First-principles data

At the r²SCAN+rVV10 level, Ir1 O6 Ru1 Te1 (P2_1/c) shows a crystallographic density Dx of 8.43 g/cm3, a formation energy with respect to competing phases of 127 meV atom⁻¹, a crystal binding energy relative to isolated atoms of 4.76 eV atom⁻¹ and a total DOS at the Fermi energy of 0.09 per eV per atom.
At the r2SCAN level, Nb2 O6 Y1 (Pnma) shows an enthalpy of formation of -3.19 eV atom⁻¹.
According to r²SCAN+rVV10, Cl2 O10 S1 Te3 Y10 (R3m) has a crystallographic density Dx of 5.32 g/cm3, a formation energy with respect to competing phases of 58 meV atom⁻¹ and a crystal binding energy relative to isolated atoms of 6.62 eV atom⁻¹.
According to r2SCAN, cubic antiperovskite Ca3SnO has an enthalpy of formation of -1.81 eV atom⁻¹.
At the r2SCAN level, Ge7 Rh3 (Im-3m) shows a modulus of rigidity (G) of 69 GPa and an E of 177 GPa.
According to r2SCAN, Al3 Co1 Ni1 (P3m1) has a V/N of 13.4 Å³ per atom.
According to HSE06, Cr2 O3 (R32) has a largest local moment of 2.47 Bohr magnetons, a μ_0M_s of 0.00 T and an energy by which FM order is favored over the best competing order of -89 meV per magnetic atom. As measured, Cr2 O3 (corundum, R-3c) has an ordered moment of 2.8 μB (for Cr, neutron diffraction).
At the r2SCAN level, Mn8 Mo1 Nb3 Sn4 (Pm-3m) shows a crystallographic density Dx of 8.12 g/cm3, a formation energy with respect to competing phases of 44 meV atom⁻¹, a crystal binding energy relative to isolated atoms of 4.05 eV atom⁻¹ and a total DOS at the Fermi energy of 0.36 per eV per atom.
At the r2SCAN level, the ordered Sc0.25In0.75N(10-12) surface (P6_3mc) (remark: may be polar) shows a surface formation energy of 1.77 J/m^2.
According to r²SCAN+rVV10, Mo1 Se1 (R-3m) has a magnetic moment of 0.00 μ_B/atom.
At the r2SCAN level, 2H-NbSe2 (remark: the magnetic order is undecided) shows a magnetic moment of 0.31 μ_B/atom.
At the HSE06 level, Cl5 Os1 (P-1) shows a computed Eg of 1.82 eV.
According to r²SCAN+U, monoclinic Mo9O26 (P2/c) has a modulus of rigidity (G) of 49.8 GPa and an E of 128 GPa.
According to r2SCAN, Cu1 Mo1 O4 (C2/m) has a V/N of 12.4 Å³ per atom. In experiments on Cu1 Mo1 O4 (P-1), the volume is 11.13 Å³/atom (diffraction).
At the r²SCAN+rVV10 level, Hg1 Mg1 S1 Se1 (R3m) shows an enthalpy of formation of -0.88 eV atom⁻¹.
According to r2SCAN, NiFe2O4 (Imma) has an enthalpy of formation of -1.55 eV atom⁻¹. When NiFe2O4 (Fd-3m) is measured, the formation enthalpy is -1081.1 kJ/mol.
According to r2SCAN, Al1 B1 Mn3 (P6_3/mmc) has a computed Eg of 0.00 eV.
At the r²SCAN+rVV10 level, Au1 Bi1 O6 Sc2 (I4/mcm) shows a crystallographic density Dx of 7.98 g/cm3, a formation energy with respect to competing phases of 145 meV atom⁻¹, a crystal binding energy relative to isolated atoms of 5.40 eV atom⁻¹ and a total DOS at the Fermi energy of 0.19 per eV per atom.
According to r2SCAN, Ag1 F4 Li1 (C2/m) has a crystallographic density Dx of 4.31 g/cm3, a formation energy with respect to competing phases of 10 meV atom⁻¹ and a crystal binding energy relative to isolated atoms of 3.19 eV atom⁻¹.
According to r²SCAN+U, Fe1 O1 (I4_1/acd) has a largest altermagnetic band splitting of 1.29 eV, an average AM spin splitting of 0.397 eV and an E(lowest non-altermagnetic order) − E(lowest altermagnetic order) of 10.8 meV per magnetic atom.
At the r²SCAN+U level, CuFeF6 (R32) shows a stabilization energy of the most stable spin configuration found, collinear or not, relative to the trial's own configuration of 0.0 meV per magnetic atom, a noncollinear stabilization energy with the crystal structure held fixed of 0.0 meV per magnetic atom, a noncollinear stabilization energy relative to the most stable collinear configuration of 0.0 meV per magnetic atom, a noncoplanar stabilization energy relative to the most stable coplanar or collinear spin configuration of 0.0 meV per magnetic atom, an energy gain of the most stable spin configuration, collinear or otherwise, over ferromagnetic alignment of 176 meV per magnetic atom and a net magnetization after relaxing the spin orientations of 0.00 T.
At the HSE06 level, Al1 B1 Be1 (F-43m) shows a computed minimum direct band gap of 2.94 eV.
At the r²SCAN+rVV10 level, O6 Ru1 Y2 (C2/c) shows a crystallographic density Dx of 5.52 g/cm3, a formation energy with respect to competing phases of 21 meV atom⁻¹ and a crystal binding energy relative to isolated atoms of 6.27 eV atom⁻¹.
At the r2SCAN level, the Al1 Fe3 Mn1(12-3) surface (P2_1/c) shows a surface formation energy of 2.11 J/m^2.